DFT results

| crystal | symmetry | case | theory | remark | result | measured |
|---|---|---|---|---|---|---|
| ZrTa<sub>2</sub>Nb<sub>2</sub>N<sub>5</sub> (zirconium tantalum niobium nitride) | R-3m, rhombohedral | - | PBEsol | - | lattice constant a 3.124 Å; c-axis length 38.09 Å; crystal density 10.97 g/cc; mean nearest-neighbour distance 2.192 Å | - |
| 2H delafossite copper indium oxide | - | - | PBEsol | - | V/N 13.7 Å³/atom | CuInO2 (R-3m): volume 13.60 Å³/atom (diffraction) |
| TiNb<sub>2</sub>N<sub>3</sub> (titanium niobium nitride) | C2/m, monoclinic | - | PET-OMat-S (machine-learned potential) | - | arithmetic mean of the Voigt and Reuss shear moduli 124.8 GPa; E<sub>VRH</sub> 325.1 GPa | - |
| Lu2ScAlO6 | I4/m | at 9 GPa | r2SCAN | - | V/N 10.5 Å³/atom | - |
| HfNbCN | R3m, rhombohedral | - | LAK | - | calculated E<sub>gap</sub> 0.00 eV | - |
| LaSnAlTiO<sub>6</sub> | F-43m, cubic | -1% uniaxial strain parallel to [111] | PBE | doubtful: the cell's symmetry or starting geometry may have kept it from a lower structure | mean nearest-neighbour distance 2.076 Å; min. Al–1NN distance 1.910 Å; longest center-to-vertex distance in the Al coordination polyhedron 1.910 Å; mean ε<sub>trans</sub> 0.249 % | - |
| Li<sub>2</sub>GaAlO<sub>4</sub> (lithium gallium aluminum oxide) | C222<sub>1</sub>, orthorhombic | (001) biaxial strain, ε = -2% | PBE | - | lattice constant a 7.308 Å; b-axis lattice constant 7.377 Å; c-axis length 6.474 Å; crystal density 3.322 g/cc; mean nearest-neighbour distance 1.828 Å; min. Li–1NN distance 1.942 Å | - |
| Al<sub>2</sub>NP | R3m, rhombohedral | -0.5% uniaxial strain parallel to [1-100] | LDA (VWN) | - | calculated E<sub>gap</sub> 0.00 eV | - |